Calculated properties

| formula | symmetry | case | theory | K_0 [GPa] | experiment |
|---|---|---|---|---|---|
| In2GaAlO6 (indium gallium aluminum oxide) | Cm | - | MACE-MPA-0 (machine-learned potential) | 101 | - |
| fluorite-type SnO2 | Fm-3m | lattice fixed to that of ZrO2 | r2SCAN | 217 | unstrained SnO2 (rutile, P42/mnm): bulk modulus = 211.73 GPa (298 K, isothermal, Hill average from single-crystal constants, ultrasonic pulse) |
| Au-Cu-Sn compound AuCuSn2 | P-31m | - | PET-OMat-S (machine-learned potential) | 69 | - |
| Pd3Fe | Pm-3m | on the lattice of Co3Fe | PBEsol | 675 | Pd3Fe (atomically ordered cubic (Cu3Au type), Pm-3m): bulk modulus = 188 GPa (single crystal, high-pressure single-crystal neutron diffraction) |
| Sc2YN3 (scandium yttrium nitride) | C2/m | - | PET-MAD-S 1.6 (machine-learned potential) | 167 | - |
| InGaPAs | Pmm2 | - | LDA | 72 | - |
| V2ZrTi2N5 (vanadium zirconium titanium nitride) | Cm | - | PET-OMat-S (machine-learned potential) | 246 | - |
| CoCuSi2 | Pmc21 | - | MACE-MPA-0 (machine-learned potential) | 141 | - |
| Zn3SSe2 | I-4m2 | - | Stillinger-Weber (force field) | 76 | - |
| BiGaO3 (bismuth gallium oxide) | P6_3/mmc | - | SevenNet-l3i5 (machine-learned potential) | 149 | - |
| Au-Bi compound Au5Bi | R32 | - | PET-OMat-S (machine-learned potential) | 111 | - |
| Li2GaAlO4 | C2/m | - | PET-OMat-S (machine-learned potential) | 136 | - |
| In4Ga2P3Sb3 | P3m1 | - | PET-OMAD-S (machine-learned potential) | 53 | - |
| In4NPAs2 | Cm | - | LDA | 70 | - |
| Al3PAs2 | Cm | - | GFN1-xTB (tight binding) | 69 | - |
| simple cubic Bi | - | - | PBEsol | 54 | Bi (R-3m): bulk modulus = 31.5 GPa (300 K) |
| BiTeF | P6_3mc | - | PET-MAD-S 1.6+D3(BJ) (machine-learned potential) | 31 | - |
| SnSi5 (tin silicide) | P3m1 | lattice fixed to that of GeSi5 | PET-MAD-S 1.6 (machine-learned potential) | 109 | - |
| Ta-W-Mo compound TaW2Mo2 | Cm | - | EAM (force field) | 263 | - |
| vacancy-ordered double perovskite Rb2WCl6 | Fm-3m | - | PET-MAD-S 1.6 (machine-learned potential) | 15 | - |
| Mo | - | - | LAK | 244 | bulk modulus = 273 GPa (bcc, powder, 300 K, synchrotron XRD in diamond anvil cell) |
| Ta2W3NbC6 | Cm | - | PET-OMat-S (machine-learned potential) | 323 | - |
| Zn4SSeTe2 | Cm | - | PET-MAD-S 1.6 (machine-learned potential) | 55 | - |
| Li2PbPSb | P4mm | - | PET-MAD-S 1.6 (machine-learned potential) | 37 | - |
| KAgZrS3 (potassium silver zirconium sulfide) | Cmcm | - | PET-OMAD-S+D3(BJ) (machine-learned potential) | 47 | - |
| IrCo2Si6 (iridium cobalt silicide) | Immm | - | PET-OMat-S (machine-learned potential) | 179 | - |
| InGa2AlO6 (indium gallium aluminum oxide) | R3 | - | SevenNet-0 (machine-learned potential) | 182 | - |
| SnSiS4 | P-4m2 | - | PBE+D3(BJ) | 30 | - |
| TiPt3Si3Ge | Pm | - | MACE-MPA-0 (machine-learned potential) | 143 | - |
| InScAlN3 (indium scandium aluminum nitride) | P2_1 | - | PET-OMat-S+D3(BJ) (machine-learned potential) | 152 | - |
| Ga2AlN3 | Immm | - | PBEsol | 243 | - |
| ZrTi3Si4 (zirconium titanium silicide) | Pm | - | PET-OMAD-S (machine-learned potential) | 142 | - |